Simulation summary

When a (110)-oriented surface of Fe5 Pd1 Pt4 (P4/mmm, no. 123) (d$_{slab}$ = 3.8 Å) is calculated with HSE06, the computed bandgap energy is 0.00 eV.

We ran HSE06 on Ca8 Cd1 Si4 Zn3 (Pm$\bar{3}$m, no. 221) and found that its computed bandgap energy is 0.00 eV.

When a (11$\bar{2}$0)-oriented surface of K1 Te1 (P6$_3$/mmc, no. 194) (d$_{slab}$ = 8.3 Å) is calculated with r2SCAN, the computed bandgap energy is 1.03 eV.

We ran HSE06 on FeSi-type RuSi (P213) and found that its computed bandgap energy is 0.75 eV. In the lab, it shows a band gap of 0.31 eV (activated resistivity).

When Ga6 Ir4 Y1 (I$\bar{4}$2m, no. 121) is calculated with HSE06, the computed bandgap energy is 0.00 eV.

We ran evGW0@r2SCAN on zinc-blende AlP and found that its computed bandgap energy is 2.54 eV. When it is measured, the band gap is 2.45 eV (300 K).

When monoclinic GeO$_2$ is calculated with HSE06, the computed bandgap energy is 4.14 eV. In the lab, GeO2 (rutile, P42/mnm) shows a band gap of 4.68 eV (10 K, optical absorption).

We ran HSE03 on ZrBrCl (P21/m) and found that its computed bandgap energy is 0.70 eV.

When a (111)-oriented surface of Ir3 Mn1 (Pm$\bar{3}$m, no. 221) (d$_{slab}$ = 8.7 Å) is calculated with BEEF-vdW, the computed bandgap energy is 0.00 eV.

When YbNbO4 (I41/amd) is calculated with r2SCAN0 (remark: 4f levels left out), the computed bandgap energy is 6.81 eV. Experiment gives YbNbO4 (C2/c) an optical gap of 4.9 eV (from a fit with excitons, not a Tauc plot, at room temperature, by diffuse reflectance, on a powder).

We ran r2SCAN+rVV10 on a (001)-oriented surface of Cd1 F6 Zr1 (Fm$\bar{3}$m, no. 225) (d$_{slab}$ = 8.4 Å) and found that its computed bandgap energy is 6.41 eV.

We ran HSE06 on a (10$\bar{1}$0)-oriented surface of Rh3 Y2 Zr1 (P$\bar{3}$m1, no. 164) (d$_{slab}$ = 8.2 Å) and found that its computed bandgap energy is 0.00 eV.

When a (10$\bar{1}$0)-oriented surface of Ca1 Sn1 Zn1 (P6$_3$mc, no. 186) (d$_{slab}$ = 8.0 Å) is calculated with HSE06, the computed bandgap energy is 0.00 eV.

When a (110)-oriented surface of As1 Sb1 Sc2 (P4/mmm, no. 123) (d$_{slab}$ = 8.4 Å) is calculated with HISS+SOC (remark: doubtful), the computed bandgap energy is 0.32 eV.

When Ge2 S6 Si1 Sn1 Te2 (P1, no. 1) is calculated with r2SCAN, the computed bandgap energy is 1.93 eV.

When a (101)-oriented surface of Ca1 Pb1 (P4/mmm, no. 123) (d$_{slab}$ = 11.2 Å) is calculated with HSE06, the computed bandgap energy is 0.00 eV.